DFT results

We ran PBEsol on tantalum niobium nitride (TaNb3N4) (Pmm2) and found that its N(E) within ~0.4 eV of EF is 0.203 states/eV per atom.
We ran rev-vdW-DF2 on the (11-20) surface of CaGe2 (P-3m1) (18.3 Å film) (remark: doubtful: the k-mesh, or the interpolation on it, may be too coarse) and found that its work function is 4.1 eV.
We ran PBE0@PBE on the clinopyroxene MgGeO3(001) surface (7.6 Å film) and found that its VBM depth below vacuum is 8.3 eV.
When the (11-20) face of indium aluminum antimonide (In2AlSb3) (P3m1) (4.5 Å film) is calculated with HSE06@PBE, the electron affinity χ is 3.5 eV.
We ran revPBE on Fe incorporated on the Co sublattice in cobalt zirconium silicide (Co2ZrSi2) (I4/mmm) (25% Fe) and found that its N(E) within ~0.4 eV of EF is 0.595 states/eV per atom.
When the (11-20) surface of Ga3P2As (P3m1) (3.9 Å film) is calculated with WC, the VBM depth below vacuum is 5.5 eV.
When InAl2P2As (Imm2) is calculated with PBEsol (remark: doubtful), the me* is 0.33 m₀.
When cobalt nickel silicide (CoNiSi4) (P4/mmm) is calculated with PBEsol, the cell length a is 3.774 Å, the c is 5.324 Å, the theoretical density is 5.036 g/cc, the average nearest-neighbor distance ⟨dNN⟩ is 2.300 Å and the shortest interatomic distance is 2.296 Å.
When As incorporated on the Sn sublattice in SnGe5Si2 (P3m1) (1 in 4) is calculated with rSCAN, the N(E) within ~0.4 eV of EF is 0.154 states/eV per atom.
When a (110) slab of indium antimonide (InSb) (about 9 Å thick, with N for the outermost Sb) is calculated with PBE, the average nearest-neighbor distance ⟨dNN⟩ is 2.407 Å, the out-of-plane distance between the outermost atoms is 5.461 Å and the nearest-neighbor distance between a substituted site and the rest of the film is 2.128 Å.
We ran PBE0 on Ag incorporated on the Na sublattice in B1 NaF (1 in 16) and found that its calculated maximum gap around the Fermi energy is 6.078 eV and its calculated energy of the lowest unoccupied state relative to the highest occupied state is 6.078 eV. Experimentally, undoped NaF (Fm-3m) has a band gap of 11.5 eV.
We ran PBE+D3(BJ) on an atomically thin sheet of As (Cmce) (4 layers) and found that its cleaving energy is 0.7 J/m².
We ran LDA on the O3-LiMoO2(11-20) surface (8.3 Å film) and found that its N(E) within ~0.2 eV of EF is 0.334 states/eV per atom.
When Nb incorporated on the Ge sublattice (site 1 of 2) in HfZrGe2O8 (I-4) (1 in 4) is calculated with PBE, the calculated maximum gap around the Fermi energy is 3.190 eV and the calculated energy of the lowest unoccupied state relative to the highest occupied state is 0.100 eV.
We ran r²SCAN on K5Sr2Sb3 (I4/mmm) and found that its directional harmonic mean hole mass ⟨1/mh*⟩⁻¹ is 0.696 m₀.
When gallium aluminum arsenide (GaAl3As4) (Pm) is calculated with HSE06@PBE, the calculated maximum gap around the Fermi energy is 1.967 eV and the calculated energy of the lowest unoccupied state relative to the highest occupied state is 1.967 eV. Experiment gives Ga0.25Al0.75As (alloy, F-43m) a band gap of 2.0 eV (300 K, indirect, Schottky barrier photoresponse).
We ran rev-vdW-DF2 on SnGeSe2 (P21/m) and found that its cell length a is 4.426 Å, its length of lattice vector b is 4.046 Å, its c is 11.39 Å, its theoretical density is 5.689 g/cc, its average nearest-neighbor distance ⟨dNN⟩ is 2.652 Å and its conventional-cell β is 90.78 degrees.
When neutral antisite In on the Ga sublattice (site 2 of 2) in indium aluminum gallium oxide (InAlGa2O6) (P1) (30-atom cell) is calculated with mBJ, the calculated maximum gap around the Fermi energy is 3.833 eV and the calculated energy of the lowest unoccupied state relative to the highest occupied state is 3.833 eV.
When a neutral vacant W site (site 3 of 3) in tungsten molybdenum sulfide (W3MoS8) (Pmm2) (24-atom cell, from the pure elements) is calculated with LDA (remark: doubtful: it includes the strain energy of another functional's geometry), the formation energy is 6.9 eV.
We ran PBE on a neutral vacant O site (site 1 of 3) in monoclinic InGaO3 (30-atom cell) and found that its calculated maximum gap around the Fermi energy is 1.538 eV and its calculated energy of the lowest unoccupied state relative to the highest occupied state is 1.538 eV. Measurements on undoped InGaO3 (β-Ga2O3 type, C2/m) find a band gap of 3.3 eV (approximate).
We ran r²SCAN+D3(BJ)-ATM on thenardite (Na2SO4) and found that its average ε∞ is 2.190 and its orientationally averaged refractive index in the long-wavelength limit is 1.480. As measured, Na2SO4 (Fddd) has a refractive index of 1.485 (at 589 nm).
When Al4PSb3 (Pmm2) is calculated with r²SCAN, the calculated band gap Eg is 0.9 eV.
We ran PBEsol on the (110) face of iron cobalt nickel boride (FeCo2NiB2) (Fmm2) (3.6 Å film) and found that its N(E) within ~0.2 eV of EF is 0.973 states/eV per atom, its spin polarization near EF is -59.59 % and its maximum site-projected spin moment is 2.514 μ_B.
When the zinc-blende AlSb(110) surface (8.8 Å film) is calculated with PBE, the electron affinity χ is 4.0 eV. In experiments on the (110) surface of AlSb (F-43m), the electron affinity is 3.6 eV ((110) face, photoelectric threshold minus the band gap).